Computed values

Compound & Space group & System & Theory & Remark & Theoretical E$_{gap}$ [eV] & experiment \\
\hline
MgNi2In & I4/mmm & - & AM05 & - & 0.00 & - \\
CuTe$_{2}$Cl & No. 14 & ultrathin sheet, 3 layers & DFT-LDA & - & 0.61 & bulk CuTe2Cl (P21/c): optical gap 1.2 eV (single crystal, 298 K, spectral reflectance) \\
TiPt2S2Se4 & Cm & sheet, 2 layers & GLLB-SC & - & 0.70 & - \\
clinoenstatite-type MgGeO$_{3}$ & - & (001) face, 10.2 Å film & hybrid DFT (HSE06) & - & 4.18 & bulk MgGeO3 (Pbca): optical gap 5.68 eV (polycrystal, 295 K, diffuse reflectance) \\
AlGa3PAs2Sb & Cm & - & HSE06+D3(BJ)-ATM & - & 0.94 & - \\
epsilon-Ti$_{2}$N & - & (001) face, 4.5 Å film & DFT-LDA & - & 0.00 & - \\
SnSSe & No. 156 & ultrathin sheet, 1 layer & PBE+D3(BJ) & - & 0.94 & SnSSe (alloy, P-3m1): band gap 1.59 eV (nanostructure, diffuse reflectance) \\
Zn$_{2}$SSe & No. 160 & (11-20) face, 4.0 Å film & WC & - & 2.83 & - \\
AlIn$_{2}$GaP$_{4}$ & No. 6 & - & DFT (r2SCAN) & - & 1.56 & Al0.25Ga0.25In0.5P (alloy, F-43m): band gap 2.25 eV (disordered alloy, at direct-indirect crossover composition) \\
Na$_{3}$AsSe$_{4}$ & No. 114 & - & DFT (PBEsol) & - & 0.38 & - \\
InAlSe$_{2}$Te & No. 8 & - & PBE+D3(BJ) & - & 0.00 & - \\
ScInN$_{2}$ & No. 123 & - & LAK & - & 1.26 & - \\
InGaAlP$_{3}$ & No. 44 & (010) face, 5.9 Å film & PBE+D3(BJ) & - & 0.40 & - \\
Nb & No. 229 & (110) face, 14.0 Å film & DFT (r2SCAN) & - & 0.00 & bulk Nb (Im-3m): band gap 0 eV (a metal, no gap) \\
BeGePAs & No. 160 & (11-20) face, 3.8 Å film & DFT-LDA & - & 1.13 & - \\
C11b CuZr$_{2}$ & - & (001) face, 11.0 Å film & DFT (PBEsol) & - & 0.00 & bulk CuZr2 (I4/mmm): band gap 0 eV (a metal, no gap) \\
HgZnS2 & P3m1 & (11-20) surface, 3.9 Å film & HSE06@PBE & - & 3.24 & - \\
In$_{5}$GaPSb$_{2}$As$_{3}$ & No. 8 & - & DFT (PBE) & - & 0.00 & - \\
CuO & No. 131 & (101) face, 5.0 Å film & LDA+U & - & 0.00 & - \\
IrPd & No. 166 & (11-20) face, 9.5 Å film & DFT (PBE) & - & 0.00 & - \\
Sc$_{2}$InGa$_{2}$N$_{5}$ & No. 8 & - & DFT (PBE) & - & 1.68 & - \\
Na$_{3}$Bi & - & (10-10)-oriented film, about 9 Å thick, with K for the outermost Na & MS2 & - & 0.00 & - \\
Sc$_{6}$InGaN$_{8}$ & No. 71 & - & DFT (PBE) & - & 0.59 & - \\
CoNiSi$_{4}$ & No. 129 & (100) face, 5.6 Å film & DFT-LDA & - & 0.00 & - \\
Sn$_{5}$Ge$_{11}$ & No. 6 & - & hybrid DFT (HSE06) & doubtful: the step to a band edge, which was taken from another method's bands, may not hold here & 0.00 & - \\
orthorhombic perovskite SrZrO$_{3}$ & No. 62 & (001) face, 5.8 Å film & DFT (PBEsol) & - & 3.43 & - \\
BP & - & ultrathin sheet & DFT (r2SCAN) & - & 1.08 & - \\
NbWCr$_{2}$N$_{2}$ & No. 129 & - & DFT (PBE) & - & 0.00 & - \\
Cs2PdI6 & I4/mmm & (100) surface, 17.7 Å film & DFT (PBEsol) & - & 0.35 & - \\
rhombohedral MoS$_{2}$ & - & ultrathin sheet, 4 layers & DFT-LDA & - & 0.86 & - \\
orthorhombic PbO & - & - & hybrid DFT (HSE06) & - & 2.86 & band gap 2.7 eV (β-PbO massicot, orthorhombic) \\
MgPb & No. 12 & (001) face, 16.1 Å film & r2SCAN+rVV10 & - & 0.00 & - \\